Calculated properties

Crystal & Space group & Case & Theory & Remark & Electron affinity χ [eV] & lab value \\
\hline
ordered GaSe$_{0.5}$S$_{0.5}$ & P6$_{3}$mc, no. 186 & nanosheet, 2 layers & PBE+D3(BJ) & doubtful & 3.73 & - \\
(010) ordered Sc$_{0.5}$In$_{0.5}$N surface & Pmmn, no. 59 & 9.1 Å film & LAK & - & 2.40 & - \\
(111) dicesium tin hexaiodide surface & Fm$\bar{3}$m, no. 225 & 20.0 Å film & PBE & - & 5.07 & - \\
(010) Bi$_{2}$Sb$_{2}$Se$_{3}$Te$_{3}$ surface & Cm, no. 8 & 4.2 Å film & PBE & - & 3.57 & - \\
(010) ordered GeS$_{0.2}$Te$_{0.8}$ surface & Cm, no. 8 & 6.1 Å film & HSE06@PBE & - & 4.09 & - \\
In2GaPAs2 & Cm & (010) surface, 6.2 Å film & revTPSS & - & 4.64 & - \\
(110) LiAgF$_{2}$ surface & Pmn2$_{1}$, no. 31 & 8.5 Å film & WC & - & 4.62 & - \\
(11$\bar{2}$0) Ga$_{2}$NP surface & P3m1, no. 156 & 3.5 Å film & PBEsol & - & 3.25 & - \\
WSeTe & P63mc & sheet, 1 layer & PBE+rVV10L & doubtful & 3.88 & - \\
(110) rock-salt barium monoselenide surface & Fm$\bar{3}$m, no. 225 & 9.3 Å film & PBEsol+D3 & - & 1.99 & BaSe (cubic, Fm-3m): electron affinity = 0.95 eV (298 K) \\
ordered GaTe$_{0.5}$Se$_{0.5}$ & P3m1, no. 156 & nanosheet, 2 layers & PBE+D3 & - & 3.93 & - \\
SnGe2Te3 & Cm & (010) surface, 6.5 Å film & TPSS & - & 4.25 & - \\
α-tin(II) oxide & - & nanosheet, 1 layer & r2SCAN+D3(BJ) & - & 2.32 & SnO (P4/nmm): electron affinity = 3.8 eV (printed film about 4 nm thick, UPS) \\
Ga2SbBi & I-42d & (110) surface, 6.7 Å film & PBE & - & 4.17 & - \\
YScO3 & Pnma & (100) surface, 5.7 Å film & PBE & - & 2.54 & - \\
tungsten(IV) selenide & - & nanosheet & r²SCAN & - & 3.69 & - \\
(100) ScIn$_{2}$N$_{3}$ surface & Cmc2$_{1}$, no. 36 & 16.0 Å film & r²SCAN & - & 4.08 & - \\
ordered AlTe0.25Se0.25S0.5 & - & neutral S monovacancy (VS) (site 2 of 2) in a sheet, simulation box of 32 atoms & LAK & doubtful & 4.14 & - \\
In3P2As & P3m1 & (11-20) surface, 10.5 Å film & LDA & - & 4.34 & - \\
(11$\bar{2}$0) ordered Ga$_{0.75}$Al$_{0.25}$As surface & P3m1, no. 156 & 10.0 Å film & TPSS & - & 3.88 & - \\
tetragonal strontium molybdate(VI) & - & (001)-oriented surface, 6.1 Å film & PBEsol & - & 3.29 & - \\
(110) ordered Mg$_{0.2}$Zn$_{0.8}$O surface & I4/mmm, no. 139 & 4.3 Å film & B3LYP & - & 3.02 & Mg0.2Zn0.8O (P63mc): electron affinity = 3.7 eV (film, UPS and UV-vis Tauc gap) \\
(11$\bar{2}$0) In$_{3}$NPAs surface & P3m1, no. 156 & 6.0 Å film & PBEsol & - & 4.51 & - \\
(100) ordered Sn$_{0.5}$Ge$_{0.5}$O$_{2}$ surface & I$\bar{4}$m2, no. 119 & 5.9 Å film & PBE & - & 5.27 & - \\
zinc-blende HgSe & F-43m & (110) surface, 13.0 Å film & LDA & - & 5.09 & - \\
ZnSiN2 & R3m & (11-20) surface, 4.6 Å film & PBE & - & 4.53 & - \\
(100) LaSi$_{2}$NbO$_{8}$ surface & I$\bar{4}$m2, no. 119 & 3.4 Å film & HSE06@PBE & - & 4.45 & - \\
(11$\bar{2}$0) ordered CdS$_{0.5}$Se$_{0.5}$ surface & P3m1, no. 156 & 4.2 Å film & HSE06@PBE & - & 3.50 & - \\
(010) monoclinic KO$_{3}$Cl surface & - & 5.6 Å film & PBE0@PBE & - & 0.69 & - \\
ordered ZrSe$_{1.5}$S$_{0.5}$ & Cm, no. 8 & nanosheet, 2 layers & LDA & - & 5.65 & - \\
24H-cadmium diiodide & P3m1, no. 156 & nanosheet, 3 layers & SCAN & - & 3.87 & - \\
Bi4SeS5 & Pm & sheet, 1 layer & revPBE+D3 & doubtful & 4.97 & - \\